DFT results

compound; space group; system; functional; remark; result; experiment
rhombohedral Y8P3Se4S; R-3m; neutral yttrium vacancy defect (v_Y) (next to 2 P, 1 S and 3 Se), periodic cell with 32 atoms; DFT-r2SCAN; -; mean density of states in a window of roughly ±0.4 eV centred on EF 0.311 states/eV per atom; -
Cu3Mo2O9; P-1; -; DFT-PBEsol; doubtful: the cells may be in different spin or electronic states, so their differences needn't come from the stated change; "mean density of states in a window of roughly ±0.4 eV centred on EF 0.226 states/eV per atom; spin polarization near EF -10.40 %; highest spin magnetic moment among all atomic sites 0.502 μB"; Cu3Mo2O9 (monoclinic P2_1/m, P21/m): ordered moment 0.74 μB (for Cu, 1.6 K, neutron powder diffraction)
rhombohedral PdCoO3; R-3; neutral oxygen vacancy defect (v_O), periodic cell with 40 atoms; DFT-PBEsol; -; mean density of states in a window of roughly ±0.4 eV centred on EF 0.661 states/eV per atom; -
tetragonal V5B2Ge; I4/mcm; -; DFT-r2SCAN; -; mean density of states in a window of roughly ±0.4 eV centred on EF 0.434 states/eV per atom; -